* rhombohedral Sb₂Se₃, 2D sheet, number of layers: 2: HSE06 (remark: doubtful: the step to a band edge, which was taken from another method's bands, may not hold here) IP 5.3 eV [experiment: Sb2Se3 (orthorhombic, Pbnm setting, Pnma): ionisation energy = 5.13 eV ((100) face, XPS valence band edge and secondary electron cut-off)]
* Pb3SSeTe [Imm2], (010) surface, 6.3 Å film: PBE IP 4.5 eV
* (010) ordered In₀.₅Ga₀.₅N surface [Pmc2₁], 17.5 Å thick layer: PBEsol IP 5.2 eV
* 3C-SiC [F-43m], (110) surface, 13.9 Å film, hydrogen-capped: LDA IP 5.0 eV
* (110) TiSnS₄ surface [Imma], 7.6 Å thick layer: r²SCAN IP 6.4 eV
* SnGe2C3 [Imm2], (010) surface, 15.0 Å film, hydrogen-capped: r²SCAN IP 4.4 eV
* ZrGeO₄, slab model of the (001) surface, ~10 Å thick: PBE0@PBE IP 9.2 eV
* TiSn2S3Se3 [R3], sheet, 3 layers: r2SCAN+rVV10 (remark: doubtful) IP 6.4 eV